| compound | space group | system | functional | result | experiment |
|---|---|---|---|---|---|
| GaInS₃ | R32 | +1.6% (0001) biaxial strain | HSE06@PBE | calculated smallest direct gap 1.420 eV | unstrained GaInS3 (P61): band gap = 2.73 eV (imaging spectroscopic ellipsometry) |
| cubic HfO₃Sn | - | under an applied pressure of 6 GPa | PBE0@PBE | calculated smallest direct gap 3.351 eV | - |
| CoFe₂Mn | Imm2 | - | optB88-vdW | net magnetic moment 2.0 μB per atom | - |
| GeO₅W | Amm2 | - | PET-OMAD-S (machine-learned potential) | elastic Debye temperature 518.1 K | - |
| ordered W₀.₅Mo₀.₅Se₀.₅Te₁.₅ | P-3m1 | - | RPBE | calculated smallest direct gap 0.908 eV | - |
| CGePb₂ | R3m | - | DFT (PBEsol) | density of states within about 0.2 eV of the Fermi level 0.227 states/eV per atom | - |
| ordered Sn₀.₅Ge₀.₅Te | Cm | (100) plane strained biaxially by -1.5%, remaining dimensions unchanged | PET-OMAD-S (machine-learned potential) | energy relative to the unstrained cell 3.917 meV/atom; mean in-plane stress, positive in tension -1.421 GPa | - |
| ordered In₀.₅Ga₁.₅O₃ | Cm | uniaxial strain ε = +0.75% along [010] | DFT (PBE) | longest distance from O to its first shell of neighbours 2.225 Å; mean transverse strain -0.223 % | - |
| half-Heusler ZrCoSb | F-43m | - | DFT (PBEsol) | volume 18 Å³ per atom | - |
| MgSnN₂ (magnesium tin nitride) | P3m1 | - | rev-vdW-DF2 | calculated band gap 0.0 eV | MgSnN2 (alloy, Fm-3m): band gap = 2.3 eV |
| TiSiO4 | Cmmm | +0.8% biaxial strain in the (001) plane | DFT (PBE) | lattice constant a 6.346 Å; lattice constant b 6.411 Å; lattice constant c 2.793 Å; density 4.090 g/cm³; mean distance to the nearest neighbour 1.845 Å; shortest distance from Ti to its first shell of neighbours 1.927 Å | - |
| CaPbZrHfO6 | I-4 | - | HSE06@PBE | calculated band gap 4.7 eV | - |